First-principles data

## Cs2Te2 (space group No. 55)
HSE06 results
calculated least direct gap: 1.90 eV

## Sc3Al (space group No. 194)
r2SCAN results
density: 3.08 g/cm³
energy above competing phases: -13 meV/atom
cohesive energy: 4.21 eV/atom
states at Fermi level: 0.84 per eV per atom

## MgIn (space group P4/mmm)
r2SCAN results
density: 5.09 g/cm³
energy above competing phases: -10 meV/atom
cohesive energy: 2.19 eV/atom
states at Fermi level: 0.36 per eV per atom

## ordered Cd0.25Zn0.75Se (space group No. 215)
G₀W₀@r2SCAN (with r2SCAN's spin-orbit coupling added) results
calculated least direct gap by G0W0 with spin-orbit coupling: 2.30 eV
calculated excess of the least direct gap over the band gap by G0W0 with spin-orbit coupling: 0.00 eV

## (100)-oriented Ag2HgTeBr2 surface (space group No. 36)
r2SCAN results
surface energy: 0.12 J/m²

## A15 Nb3Ge
r2SCAN results
remark: the magnetic order is undecided
magnetic moment: 0.13 μB per atom

## Ti2Co3Pt3 (space group No. 47)
r2SCAN results
shear modulus: 119 GPa
Young's modulus: 301 GPa

## BaCuTeF (space group No. 129)
r2SCAN+rVV10 results
density: 6.40 g/cm³
energy above competing phases: -13 meV/atom
cohesive energy: 4.60 eV/atom

## Ag8Se (space group No. 139)
the RPA on formation and cohesion (on r2SCAN's orbitals) results
cohesive energy by the RPA: 2.70 eV per atom
formation energy by the RPA: 0.00 eV per atom

## Sn2O3 (space group R-3)
G₀W₀@r2SCAN results
calculated excess of the least direct gap over the band gap by G0W0, before the exciton: 0.00 eV

## SrLa2Te4 (space group No. 122)
r2SCAN+rVV10 results
volume: 33.0 Å³ per atom

## MnIn2I8 (space group C2/c)
r2SCAN+U+rVV10 results
largest atomic moment: 4.63 μB
magnetisation: 0.00 T
lead of parallel spins over the best other order: -1 meV per magnetic atom

## Hf3ZrN (space group No. 6)
r2SCAN results
bulk modulus: 137 GPa

## W2CoB2 (space group No. 71)
r2SCAN, quasi-harmonic to first order results
mean linear thermal expansion at 300 K by r2SCAN: 5.5 10⁻⁶/K
mean linear thermal expansion from 300 to 1000 K by r2SCAN: 6.5 10⁻⁶/K
mean Grüneisen parameter at 300 K by r2SCAN: 1.81
thermal pressure coefficient at 300 K by r2SCAN: 5.82 MPa/K

## anti-K2NiF4-type Ca4Bi2O
r2SCAN+rVV10 results
density: 5.40 g/cm³
cohesive energy: 4.16 eV/atom

## BaAl(BO3)F2 (space group No. 176)
r2SCAN+rVV10 results
bulk modulus: 85 GPa

## itsiite (Ba2CaSi4B2O14), (103) surface plane
r2SCAN results
surface energy: 1.25 J/m²

## Ca2InOsO6 (space group P21/c)
r2SCAN results
magnetic moment: 0.00 μB per atom

## KCuPO4·H2O (space group No. 14)
r2SCAN+U results
volume: 11.9 Å³ per atom
experimental value: volume = 11.99 Å³/atom (diffraction)

## (010)-oriented Zn2CrN3 surface (space group No. 36)
r2SCAN results
work function: 4.33 eV

## Rb2LiFeF6 (space group Fm-3m)
r2SCAN+U results
density: 4.19 g/cm³
energy above competing phases: -7 meV/atom

## MgBeTe2 (space group No. 122)
r2SCAN+rVV10 results
density: 4.37 g/cm³
energy above competing phases: 38 meV/atom
cohesive energy: 3.38 eV/atom

## AlSiTe3 (space group No. 148)
r2SCAN results
shear modulus: 14 GPa
Young's modulus: 35 GPa

## Na4(O2)3 (space group No. 161)
HSE06 results
calculated band gap: 0.17 eV